Compound	Symmetry	System	measured	Theory	Remark	Calculated band gap [eV]
SnFeLa2	No. 62	-	-	HSE12s	-	0.0
In2SnF6	C2/m	-	-	RS-DDH	-	3.5
K2TeBr4I2	No. 12	-1% biaxial strain in the (010) plane	-	PBEsol	-	1.6
InNi3	No. 194	-2.4% uniaxial strain along [0001]	unstrained InNi3 (P63/mmc): band gap = 0 eV (a metal, no gap)	r2SCAN	-	0.0
CuZrMg2	No. 139	-	-	LDA	-	0.0
BiCu2YO2Se2	No. 35	-	-	SCAN0	-	2.8
Y2FeCoGe4	C2	+2.25% biaxial strain in the (001) plane	-	LDA	-	0.0
cubic perovskite TlNiF3	Pm-3m	+2% biaxial strain in the (110) plane, other dimensions held	-	HSE06	-	4.4
PbYb3C	No. 221	-	-	r2SCAN+rVV10	4f levels left out	0.0
Mg2AgGaTe3Se	Cm	Cm order with 67% unlike pairs	-	HSE06	-	2.2
AgCo	No. 166	at 6 GPa	-	LDA	-	0.0
Rh4Ti4Sb3As	No. 215	-	-	M06-SX	-	1.7
Ga2AlP2As	I4/mmm	-	-	PBEsol	-	0.0
Hg2PtPd2O8	No. 12	-	-	HSE06	-	2.2
C10H8Cl2AgI2N2	No. 2	-2.4% biaxial strain in the (001) plane	-	r2SCAN+D3(BJ)-ATM	-	0.0
C16H11ClO	No. 1	-	-	PBE0-1/3	-	4.3
Pt4MoTi	No. 47	-	-	r2SCAN	-	0.0
Ge7SiC4	No. 156	-	-	HSE12	-	0.0
Mn4FeIr3	I4/mmm	-	-	HSE06	-	0.0
Sc3InN3Sb	No. 156	-	-	HSE06	-	0.0
C4H10Cl2N6O4Zn	P21/c	at 4 GPa	-	DD-RSH-CAM	-	8.3
Cu2CdSnSe4 (copper cadmium tin selenide)	No. 39	-	Cu2CdSnSe4 (tetragonal, I-42m): band gap = 0.96 eV	HSE06	-	0.0
Rh4P4Se3S	No. 146	-	-	HSE06	-	2.0
Ir3Ta3Ge2Si	No. 189	-	-	PBEsol	-	0.0
Cu2La3O7	No. 139	on the lattice of La3Pd2O7	-	HSE06	-	0.0
HgAsP	P3m1	-	-	vdW-DF3-opt1	-	0.0
Cu2CdGeTe4	I-4	-	-	HSE06	-	0.5
Zr2NbNi4Si4	Imm2	-	-	SOGGA	-	0.0
Al3In2PAs4	No. 44	-	-	GW (G₀W₀@PBEsol)	-	1.8
LuHBrI	No. 156	-	-	LDA	-	2.9
AlIn2As2Sb	No. 164	-	-	LDA	-	0.0
ZrNi4S4	I-42m	-	-	HSE06	-	0.0